First-principles data

At the HSE06+D3 level, Y4Se3SCl4 (Fmm2) shows a calculated band gap of 3.4 eV.

At the DFT-r2SCAN level, Ge₄Sn (#160) shows a calculated band gap of 0.0 eV.

At the DFT-PBEsol level, Sc₆InGaN₈ (#160) shows a calculated band gap of 0.4 eV.

At the PBEsol+DMFT level, Sr₂Cr₃As₂O₂ (#119) shows a calculated band gap of 0.0 eV.

At the DFT-r2SCAN level, Y₅C (#12) shows a calculated band gap of 0.0 eV.

At the DFT-r2SCAN level, VNi5 (C2/m) (+0.5% uniaxial strain along [001]) shows a calculated band gap of 0.0 eV.

At the MGGAC level, Pt3TeS2Se3 (P3m1) (remark: doubtful: so small a gap may close between the k-points) shows a calculated band gap of 0.1 eV.

At the DFT-PBEsol level, Rh₃Zn (#47) shows a calculated band gap of 0.0 eV.

According to DFT-HSE06, MnPd₂Pb (#225) ((001)-plane biaxial strain: -1.2%) has a calculated band gap of 0.0 eV.

At the HSE06+D3 level, C5N4 (R3c) (at 1.5 GPa) shows a calculated band gap of 7.3 eV.

According to DFT-HSE06, Li₂MgCdBi₂ (#115) has a calculated band gap of 0.3 eV.

At the DFT-r2SCAN level, Ta₂NbGeSi₅ (#5) shows a calculated band gap of 0.0 eV.

At the DFT-HSE06 level, CsKH₂I₄ (#97) (at p = 0.5 GPa) shows a calculated band gap of 4.7 eV.

At the DFT-HSE06 level, ScPdAu₄ (#12) shows a calculated band gap of 0.0 eV.

According to HSEsol, RbFeIrAs₂ (#119) (remark: doubtful: it relaxed to a cell whose proportions differ from the given one's by over 8%) has a calculated band gap of 0.0 eV.

At the RS-DDH level, Hg₃HfTi₂N₆ (#12) shows a calculated band gap of 0.8 eV.

According to DFT (LDA), Ba2Sr2P2O (I4/mmm) (+2% biaxial strain in the (001) plane, other dimensions held) has a calculated band gap of 0.6 eV.

According to HISS, Cs₂GeS₃ (#12) has a calculated band gap of 4.0 eV.

According to HISS, FeTe (P63/mmc) (on the lattice of PdTe) has a calculated band gap of 0.0 eV.

At the HSE06+D3(BJ) level, HfZrS₄ (#164) ((2,2) superlattice) shows a calculated band gap of 1.7 eV.

At the DFT-HSE06 level, InGa₂AlAs₃P (#8) shows a calculated band gap of 1.5 eV.

At the DFT-HSE06 level, Sc₄Se₃STe₂ (#5) shows a calculated band gap of 1.5 eV.

At the DFT-HSE06 level, GeSnO₄ (#13) shows a calculated band gap of 3.5 eV.

At the DFT-HSE06 level, AlB3P4 (R3m) shows a calculated band gap of 0.6 eV.

At the LDA (VWN) level, NbV₃Pd₈ (#12) (in the unit cell of Ta₃NbPd₈) shows a calculated band gap of 0.0 eV.

At the HSEsol level, WPtAu (#107) (in the unit cell of WPtNi) shows a calculated band gap of 0.0 eV.

At the DFT-HSE06 level, In₃Al₂As₅ (#160) (uniaxial strain ∥ [0001]: +3%) shows a calculated band gap of 0.7 eV.

At the DFT-r2SCAN level, α-V2O5 (Pmmn) (+1.5% uniaxial strain along [010]) shows a calculated band gap of 2.2 eV. In experiments on unstrained V2O5 (orthorhombic alpha-V2O5, Pmmn), the optical gap is 2.47 eV (powder, UV-Vis absorption).

According to PBEsol+SOC, Ta2Ru (P-3m1) has a calculated band gap of 0.0 eV.

According to rSCAN, MgHg3S2Te2 (R3m) (-2% biaxial strain in the (0001) plane) has a calculated band gap of 0.0 eV.

At the DFT-HSE06 level, TaNbMo₆ (#38) shows a calculated band gap of 0.0 eV.

At the DFT-HSE06 level, MgSnF₆ (#225) shows a calculated band gap of 7.6 eV.